orthorhombic BaAl2S4 (Cccm) / the RPA on formation and cohesion (on PBEsol's orbitals) / formation energy E_f at the RPA level: -1.76 eV per atom / atomisation energy per atom within the random phase approximation (RPA): 4.46 eV per atom
Nb2P5 (P21/m) / the RPA on formation and cohesion (on PBEsol's orbitals) / formation energy E_f at the RPA level: -0.63 eV per atom
NaCl-type LaBi / the RPA on formation and cohesion (on PBEsol's orbitals) / formation energy E_f at the RPA level: -1.16 eV per atom; vs measured: formation enthalpy -53 kcal/mol (NaCl type)
rhombohedral Ba3Sc4O9 (R-3) / the RPA on formation and cohesion (on PBEsol's orbitals) / formation energy E_f at the RPA level: -3.50 eV per atom / atomisation energy per atom within the random phase approximation (RPA): 6.09 eV per atom
hexagonal Ti2SnB (P63/mmc) / the RPA on formation and cohesion (on PBEsol's orbitals) (remark: from hcp Ti and white Sn) / formation energy E_f at the RPA level: -0.55 eV per atom
Li3NiCu5Ge3 (P4/nmm) / the RPA on formation and cohesion (on PBEsol's orbitals) / formation energy E_f at the RPA level: -0.22 eV per atom
B2 IrAl / the RPA on formation and cohesion (on PBEsol's orbitals) / formation energy E_f at the RPA level: -0.97 eV per atom; vs measured: formation enthalpy -185 kJ/mol (give or take 0.018, by direct synthesis calorimetry)
tetragonal Cu3AsS4 (I-42m) / the RPA on formation and cohesion (on PBEsol's orbitals) / formation energy E_f at the RPA level: -0.26 eV per atom / atomisation energy per atom within the random phase approximation (RPA): 3.17 eV per atom; vs measured: Cu3AsS4 (enargite, Pmn21): formation enthalpy -179 kJ/mol (298.15 K)
NaVN2 (P4/nmm) / the RPA on formation and cohesion (on r²SCAN's orbitals) / formation energy E_f at the RPA level: -0.71 eV per atom
rock-salt ScSb (Fm-3m) / the RPA on formation and cohesion (on PBEsol's orbitals) / formation energy E_f at the RPA level: -1.05 eV per atom / atomisation energy per atom within the random phase approximation (RPA): 4.21 eV per atom; vs measured: formation enthalpy -224 kJ/mol, or -1.161 eV/atom (298 K, direct synthesis calorimetry), cohesive energy 774 kJ/mol (heats of formation)
orthorhombic KClO4 / the RPA on formation and cohesion (on PBEsol's orbitals) / formation energy E_f at the RPA level: -0.61 eV per atom / atomisation energy per atom within the random phase approximation (RPA): 2.53 eV per atom; vs measured: formation enthalpy -433 kJ/mol (orthorhombic)
tetragonal Sr3TiO5 (P4/mmm) / the RPA on formation and cohesion (on PBEsol's orbitals) (remark: from hcp Ti) / formation energy E_f at the RPA level: -3.20 eV per atom